DFT results

Calculations on rock-salt AgF [Fm-3m] with LDA (remark: the same as without the splitting, since it is a metal in LDA) yield a highest Γ-point phonon frequency including LO-TO splitting of 211 cm-1. As measured, AgF (Fm-3m) has a zone-centre LO phonon of 320 cm⁻¹ (NaCl structure). With HSEsol, we obtain for In2BaO4 [P2_1/c] a formation energy per atom of -2.0 eV per atom. With optB86b-vdW, we obtain for rock-salt BaSe [Fm-3m] (remark: without LO-TO splitting) a highest phonon wavenumber at q = 0 (without LO–TO splitting) of 109 cm-1. Experimentally, it has a highest zone-centre phonon of 100 cm⁻¹ (infrared reflection TO mode). With PBE0, we obtain for Ga2Y [P6/mmm] a lattice parameter a of 4.192 Å and a lattice parameter c of 4.122 Å. As measured, Ga2Y (P6/mmm) has a = 4.2, c = 4.1 Å.